Simulation summary

A15 Nb₃Au, (111) in-plane biaxial strain of +3% by PBEsol → volume 18 Å³ per atom; vs experiment: unstrained Nb3Au (Pm-3n): volume = 17.56 Å³/atom (diffraction)